HfZrP₂Cl₂, sheet / r2SCAN / calculated band gap 1.4 eV
KInTe₂ (I4/mcm) / PBEsol / calculated band gap 0.9 eV
RbSrCl₃ (P4/mbm) / LDA / calculated band gap 4.5 eV
Cs₂TeSe₂ (Cmc2₁) / PBE0@PBE / calculated band gap 2.1 eV
L12 LaPb₃ / AM05 / calculated band gap 0.0 eV [expt.: band gap = 0 eV (a metal, no gap)]
V₂Co₂SnSi (P-4m2) / PW91 / calculated band gap 0.5 eV
ferroelectric orthorhombic zirconia / revTPSS / calculated band gap 4.0 eV [expt.: ZrO2 (phase not stated): band gap = 5.8 eV (gate oxide)]
ScAl₂N₃ (P-3m1) / HSE06 / calculated band gap 3.2 eV
AgPS₃ (C2/m), (110) slab, 11.3 Å film / vdW-DF-cx / calculated band gap 1.5 eV
4H-germanium, (0001) slab, 20.0 Å film, hydrogen-capped / HSEsol / calculated band gap 0.8 eV
InSbSe₃ (R3m), sheet, 2 layers / PBE+D3(BJ) / calculated band gap 0.4 eV [expt.: bulk InSbSe3 (Pnma): band gap = 0.92 eV (optical measurement)]
beta-Bi₂Pd, (100) slab, 8.4 Å film / PBEsol / calculated band gap 0.0 eV [expt.: bulk Bi2Pd (I4/mmm): band gap = 0 eV (a metal, no gap)]
HfZr₂TiSe₈ (P2/m), sheet, 2 layers / rev-vdW-DF2 (remark: doubtful: the gap is so narrow that the bands may be crossed or inverted) / calculated band gap 0.0 eV
CaFCl (P6₃/mmc), (11-20) slab, 3.9 Å film / HSE06@PBE / calculated band gap 7.4 eV
Si5C3, sheet / HSEsol / calculated band gap 2.0 eV
Al4P3As (Cm), (010) surface, 9.8 Å film / HSE06@PBE / calculated band gap 1.7 eV